DFT results

Compound & Space group & Case & Theory & Remark & Result & lab value \\
\hline
ordered Ga$_{0.5}$Al$_{0.5}$Sb & No. 115 & at the lattice parameters of GaAlBi$_{2}$ & PET-MAD-S 1.6 (machine-learned potential) & - & elastic constant C$_{44}$ 31.78 GPa; VRH Poisson's ratio 0.190; speed of sound (longitudinal, polycrystalline) 3.915 km s⁻¹; transverse acoustic velocity v$_{T}$ in polycrystalline form 2.422 km s⁻¹; Debye temperature derived from elastic moduli 249.8 K & - \\
CoNi2Cu & R3m & - & PET-OMat-S (machine-learned potential) & - & lowest ω$_{opt}$(Γ) (< 0 if imaginary) 94.07 cm⁻¹ & - \\
ordered Si$_{0.5}$Ge$_{0.5}$ & No. 51 & - & DFT (PBE) & - & atomic volume 21.9 Å^3/atom & - \\
Na$_{2}$PbO$_{2}$ & No. 19 & - & DFT (PBEsol) & - & transverse acoustic velocity v$_{T}$ in polycrystalline form 1.915 km s⁻¹; Debye temperature derived from elastic moduli 246.5 K & - \\
HfRu$_{2}$IrO$_{8}$ & No. 10 & - & SevenNet-l3i5 (machine-learned potential) & - & lowest ω$_{opt}$(Γ) (< 0 if imaginary) 80.23 cm⁻¹ & - \\
h-BN & P63/mmc & +1% uniaxial strain along [11-20] & non-SCC DFTB+LJ (tight binding) & - & calculated energy band gap 3.40 eV & unstrained BN (hexagonal, P63/mmc): band gap 6.4 eV (approximate) \\
cuprite Cu$_{2}$O & - & +1.6% biaxial strain parallel to (110) & PET-MAD-S 1.6 (machine-learned potential) & without LO-TO splitting & highest Γ-point phonon frequency 661 cm⁻¹ & unstrained Cu2O (cuprite, Pn-3m): highest zone-centre phonon 605 cm⁻¹ (single crystal, infrared reflectance with Kramers-Kronig transformation) \\
bcc Fe & - & - & DFT (PBE) & - & atomic volume 11.5 Å^3/atom & volume 11.70 Å³/atom (8 K, diffraction) \\
ZrWGe & No. 156 & - & DFT (PBE) & - & lowest ω$_{opt}$(Γ) (< 0 if imaginary) 126.9 cm⁻¹ & - \\
NiFe & No. 59 & -1% biaxial strain parallel to (001) & PET-OMat-S (machine-learned potential) & - & atomic volume 11.1 Å^3/atom & unstrained NiFe (P4/mmm): volume 11.49 Å³/atom (diffraction) \\
ordered PbSe$_{0.5}$Te$_{0.5}$ & No. 166 & - & DFT (PBEsol) & - & atomic volume 30.6 Å^3/atom & - \\
Fe$_{2}$Ni & No. 139 & -0.8% biaxial strain parallel to (001) & MACE-MPA-0 (machine-learned potential) & - & atomic volume 11.5 Å^3/atom & - \\